Simulation summary

β-yttrium pyrosilicate, (110) face, 16.3 Å film by HSE06@PBE -> computed band gap 5.89 eV
wurtzite boron nitride, (101̄0) face, 11.0 Å film by PBEsol -> computed band gap 3.76 eV; vs experiment: bulk BN (hexagonal, P63/mmc): band gap 6.4 eV (approximate)
indium(III) phosphide (InP), film with its surfaces parallel to the (110) planes, about 10 Å thick, with As for the outermost P by HSE06@PBE -> computed band gap 1.53 eV
MgHgSeTe (space group R3m, #160) by HSE06 -> computed band gap 0.49 eV
Li₂ReCl₆ (space group R3̄, #148) by LDA -> computed band gap 0.56 eV
AgO₄I (space group I4̄2m, #121), (110) face, 11.1 Å film by HSE06@PBE -> computed band gap 2.17 eV; vs experiment: bulk AgO4I (I41/a): optical gap 1.69 eV (powder, direct, UV-vis diffuse reflectance)
AlBAs2 (space group R3m), (11-20) surface, 9.1 Å film by LDA -> computed band gap 0.35 eV
Mo₂S₃Se (space group Pm, #6), free-standing 2D crystal, 1 layer by rev-vdW-DF2 -> computed band gap 1.67 eV; vs experiment: Mo2S3Se (alloy, P63/mmc): optical gap 1.79 eV (1 layer, photoluminescence)
hexagonal sodium antimonide, (101̄0) face, 4.6 Å film by HSE06@PBE -> computed band gap 0.85 eV; vs experiment: bulk Na3Sb (α, P63/mmc): band gap 1.1 eV
SiSn (space group P6₃mc, #186) by HSE06@PBE -> computed band gap 0.63 eV
TaMo₃N₄ (space group P3̄m1, #164) by r²SCAN -> computed band gap 0.00 eV
PbBi, film with its surfaces parallel to the (001) planes, about 13 Å thick by PBE -> computed band gap 0.00 eV
cadmium(II) chloride (CdCl₂) (space group P3̄m1, #164) by PBE0 -> computed band gap 5.65 eV; vs experiment: CdCl2 (R-3m): band gap 6.4 eV (single crystal, near-normal-incidence reflectance)
Ge₈S₄Te₃Se (space group Cm, #8) by HSE06 -> computed band gap 0.90 eV
aluminum diboride (AlB₂), film with its surfaces parallel to the (112̄0) planes, about 8 Å thick, with Mg for the outermost Al by LDA -> computed band gap 0.00 eV
Ti₅AlI₂ (space group I4/mmm, #139) by PBE+D3(BJ) -> computed band gap 0.00 eV
CsAlBr4 (space group Pnma) by HSE06 -> computed band gap 5.45 eV
CuGaPCl (space group R3m, #160), (112̄0) face, 7.7 Å film by PBE -> computed band gap 1.84 eV
Ga2TeSe (space group R3m), sheet, 3 layers by PBE+D3(BJ) -> computed band gap 0.60 eV; vs experiment: GaTe0.5Se0.5 (alloy, monoclinic, C2/m): band gap 1.8 eV (nanostructure, photoluminescence)
Ga₃AlIn₂N₆ (space group P31m, #157), (101̄0) face, 14.8 Å film by PBE+D3(BJ) -> computed band gap 1.27 eV
B1 zinc(II) oxide by PBE+D3(BJ) -> computed band gap 0.92 eV; vs experiment: ZnO (phase not stated): band gap 3.37 eV (bulk literature value)
SrBiO₂Br (space group Cmcm, #63) by HSE06+D3(BJ) -> computed band gap 4.24 eV
GeSb2Te4 (space group R-3m), (10-11) surface, 7.3 Å film by PBE+rVV10L -> computed band gap 0.00 eV
cadmium metastannate (CdSnO₃) (space group C2/m, #12), (001) face, 7.0 Å film by HSE06@PBE -> computed band gap 2.61 eV; vs experiment: bulk CdSnO3 (Pnma): optical gap 3.0 eV (at an unstated temperature)
Nb₄TaC₄N (space group Amm2, #38) by PBE -> computed band gap 0.00 eV
TlAlPAs (space group P3m1, #156) by HSE06 -> computed band gap 0.38 eV
ZnCdGeSiO₆ (space group R3, #146) by PBE -> computed band gap 2.30 eV
PdTe2 (space group P-3m1), (11-20) surface, 8.1 Å film by PBE -> computed band gap 0.00 eV; vs experiment: bulk PdTe2 (C6, P-3m1): band gap 0 eV (a metal, no gap)
Ca₂PbF₆ (space group P3̄m1, #164), (101̄0) face, 7.0 Å film by RPBE -> computed band gap 4.80 eV
corundum-type indium(III) oxide by HSE06@PBE -> computed band gap 2.72 eV; vs experiment: optical gap 3.7 eV (corundum (α))
NbVO5 (space group Cm) by PBEsol -> computed band gap 1.69 eV
D019 MoRh₃ (space group P6₃/mmc, #194), (0001) face, 6.6 Å film by PBE -> computed band gap 0.00 eV